DFT results

| compound | space group | case | theory | remark | result | experimental value |
|---|---|---|---|---|---|---|
| 4Hb-tantalum(IV) selenide | #194 | silicon substitutional on selenium (Si_{Se}) (site 1 of 2), 1 of 24 replaced | DFT (LDA) | - | average DOS within approximately ±0.4 eV of the Fermi level 0.552 states/eV per atom | - |
| Ga5IrSc3 | #189 | - | optB88-vdW | doubtful | average DOS within approximately ±0.2 eV of the Fermi level 0.357 states/eV per atom | - |
| MnScCsBr6 | #149 | - | optB88-vdW | - | net magnetic moment μ 0.56 μ_B/atom | - |
| AlFeMn2 | #99 | chromium substitutional on manganese (Cr_{Mn}) (next to 4 Al and 8 Mn), 1 of 16 replaced | r2SCAN+rVV10 | doubtful: it includes the strain energy of another functional's geometry | ΔE_sub -0.06 eV | - |
| Al3Ga3Y2 | #47 | neutral gallium on the yttrium site (Ga_{Y}), 32-site supercell, all Δμ = 0 relative to the elemental phases | vdW-DF3-opt2 | doubtful: it includes the strain energy of another functional's geometry | E_form 2.87 eV | - |
| Pt7Cu4 | P-1 | (010) surface, 9.2 Å film | DFT (r2SCAN) | - | surface energy per unit area 1.99 J m-2 | - |
| SrPdIn | Pnma | Cd substituting for Pd, 1 in 8 | DFT-PBEsol | - | average DOS within approximately ±0.4 eV of the Fermi level 0.501 states/eV per atom | - |
| RuSrGe3 | #194 | - | DFT-PBEsol | - | volume per atom 19.0 Å³/atom | - |
| Pd3Ti3Si2Ge | #174 | - | DFT-PBEsol | - | average DOS within approximately ±0.4 eV of the Fermi level 0.637 states/eV per atom; mixing energy relative to TiPdGe and TiPdSi in the P-62m structure -7.19 meV per atom | - |
| Ta2SnS6 | #2 | - | r2SCAN+D3(BJ) | - | calculated Eg 0.00 eV | - |
| Al2NiTi | #156 | (11-20) surface plane, 8.4 Å thick film | BEEF-vdW | doubtful: it includes the strain energy of another functional's geometry | surface energy per unit area 1.57 J m-2 | - |
| Sr2Zn6Ga3 | P-62m | (10-10) surface, 6.7 Å film | r2SCAN+D3(BJ)-ATM | doubtful | average DOS within approximately ±0.2 eV of the Fermi level 0.489 states/eV per atom | - |
| Pd8Ca3Ba | #156 | neutral vacancy on the palladium sublattice (V_{Pd}) (site 1 of 4), 36-atom supercell | DFT-PBEsol | - | average DOS within approximately ±0.4 eV of the Fermi level 0.405 states/eV per atom | - |
| Ca6SeTe5 | #12 | - | MACE-MPA-0 (machine-learned potential) | without LO-TO splitting | highest-frequency Γ mode without LO–TO splitting 209 1/cm | - |
| Ta3Ru2Al | P4/mmm | neutral Ta vacancy (next to 4 Al, 4 Ru and 4 Ta), 24-atom cell | SOGGA | - | average DOS within approximately ±0.4 eV of the Fermi level 0.707 states/eV per atom | - |
| Al2Te2BrI | #1 | - | MACE-MPA-0+D3(BJ) (machine-learned potential) | - | volume per atom 34.4 Å³/atom | - |
| ZrHfCN | #156 | - | PET-OMat-S (machine-learned potential) | - | lowest ω_opt(Γ) (< 0 if imaginary) 101.4 1/cm | - |
| Pt2YGe | #194 | - | HSE03 | - | average DOS within approximately ±0.4 eV of the Fermi level 0.311 states/eV per atom | - |
| Zr4C3P | P63/mmc | - | DFT (r2SCAN) | - | lattice parameter a 3.404 angstrom; c 23.00 angstrom | - |
| PdScSi | #187 | (11-20) surface plane, 10.6 Å thick film | PET-MAD-S 1.6 (machine-learned potential) | doubtful: the cells may differ in a second way, such as a distortion that only some of them made, so their differences needn't come from the stated change | surface energy per unit area 1.75 J m-2 | - |
| Ti2MnIn | P4/mmm | Hg substituting for In, 1 in 8 | DFT-PBEsol | - | ΔE_sub 0.03 eV | - |
| Pb2SSe | Pm | Te substituting for S (site 1 of 3), 1 in 12 | DFT (r2SCAN) | doubtful: the cells may differ in a second way, such as a distortion that only some of them made, so their differences needn't come from the stated change | lattice parameter a 6.151 angstrom; b 6.115 angstrom; volume change per atom 1.708 % | - |
| AlCu2Ba | #12 | - | HISS | - | volume per atom 23.5 Å³/atom | - |
| PdFe5 | #10 | - | DFT (LDA) | - | average DOS within approximately ±0.4 eV of the Fermi level 0.987 states/eV per atom; degree of spin polarisation around EF -36.09 %; largest single-site spin moment (m_max) 2.721 μ_B | - |
| Al4Co2Rh | #166 | neutral aluminum interstitial (Al_{i}), 28-site supercell, all Δμ = 0 relative to the elemental phases | DFT (r2SCAN) | - | E_form -1.01 eV | - |
| Bi3Ir4SbSe4 | #146 | - | hybrid DFT (HSE06) | - | D_calc 12.31 g/cm³; average nearest-neighbor distance 2.579 angstrom; lattice parameter a 8.848 angstrom; c 10.94 angstrom; Bi–neighbour distance averaged over the 4 closest atoms 2.688 angstrom; Sb–neighbour distance averaged over the 4 closest atoms 2.625 angstrom | - |
| InAl2B2As5 | Cm | (010) surface, 7.5 Å film | HISS | - | CBM depth below vacuum 4.08 eV | - |
| Hg4MgSeTe4 | #44 | (010) surface plane, 4.6 Å thick film | DFT-PBEsol | - | ionisation energy 5.13 eV | - |
| CuAuSn | F-43m | - | PET-MAD-S 1.6 (machine-learned potential) | - | speed of sound (longitudinal, polycrystalline) 3.259 km/s; polycrystalline shear wave velocity 1.266 km/s; elastic Debye temperature θD 159.9 K | - |
| Al2Ni3Co2 | #12 | (100) surface plane, 11.2 Å thick film | HISS | - | average DOS within approximately ±0.2 eV of the Fermi level 0.253 states/eV per atom; degree of spin polarisation around EF -10.42 % | - |
| Al7InAs8 | #160 | gallium substitutional on aluminum (Ga_{Al}) (site 2 of 7), 1 of 21 replaced | DFT-PBEsol | - | calculated largest gap near EF 0.865 eV; calculated E_LUMO − E_HOMO 0.865 eV | - |
| tetragonal strontium titanium trioxide | #140 | - | hybrid DFT (HSE06) | - | calculated largest gap near EF 3.317 eV; calculated E_LUMO − E_HOMO 3.317 eV | band gap = 3.22 eV (perovskite, single crystal, 8 K, photoluminescence) |